Calculated properties

| Compound | Symmetry | System | Method | Remark | Result | experiment |
|---|---|---|---|---|---|---|
| rhombohedral CdCaPH | R3̄m | - | rev-vdW-DF2 | - | m_h* (harmonic average over directions) 0.288 m0; Hill shear modulus 34.91 GPa; polycrystalline Young's modulus (Hill) 85.24 GPa; elastic stiffness c11 106.0 GPa; elastic stiffness c12 36.09 GPa | - |
| In4Al3P6As | Cm | - | HSE06 | - | calculated band gap 2.22 eV | - |
| tetragonal ordered Hf₀.₇₅Zr₀.₂₅GeSb | I4mm | at 3 GPa | PET-OMat-S (machine-learned potential) | - | mean atomic volume 20.5 Å³/atom | - |
| monoclinic Sn₂CdBeSbAs₃ | Cm | -2.4% biaxial strain in the (001) plane | HSE06 | doubtful: the gap is so narrow that the bands may be crossed or inverted | calculated band gap 0.14 eV | - |
| orthorhombic CoIrRuNb | Pmmm | +1.6% biaxial strain in the (001) plane | rMS-RPBEl | - | mean atomic volume 13.9 Å³/atom | - |
| zinc-blende InSb | F-43m | +2.4% uniaxial strain along [001] | PBEsol | - | mean atomic volume 34.9 Å³/atom | unstrained InSb (F-43m): volume = 34.12 Å³/atom (diffraction) |
| tetragonal AlMo | P4/mmm | - | PBEsol | without LO-TO splitting | highest-frequency Γ mode without LO–TO splitting 338 cm⁻¹ | - |
| rhombohedral Ga₄HgAs₄S | R3m | - | HSE06 | - | E_f -0.44 eV per atom | - |